Experiment gives BiSI (Pnma) a formation enthalpy of -120 kJ/mol, or -0.42 eV per atom (at 298 K, by electromotive force measurements). With r²SCAN, we obtain for BiSI (space group #62) a formation enthalpy of -0.5 eV/atom.

In the lab, HgF2 (fluorite (C1), Fm-3m) shows a formation enthalpy of -422.6 kJ/mol, or -1.46 eV/atom (298.15 K). Calculations on HgF2 (space group P63/mmc) with r²SCAN yield a formation enthalpy of -1.5 eV/atom.

Calculations on Sr2CoMnO6 (space group #225) with r2SCAN+U yield a formation enthalpy of -2.2 eV/atom.

Calculations on LaPt2Si2 (space group I4/mmm) with r²SCAN yield a formation enthalpy of -1.1 eV/atom.

With r²SCAN, we obtain for Cs2Os2O9 (space group #8) a formation enthalpy of -1.3 eV/atom.

Calculations on PbCdS2 (space group #166) with r²SCAN yield a formation enthalpy of -0.7 eV/atom.

Calculations on K3Mo2O7Br (space group #194) with r2SCAN+rVV10 yield a formation enthalpy of -2.2 eV/atom.

With r²SCAN, we obtain for NaCo3H6 (space group #12) a formation enthalpy of -0.1 eV/atom.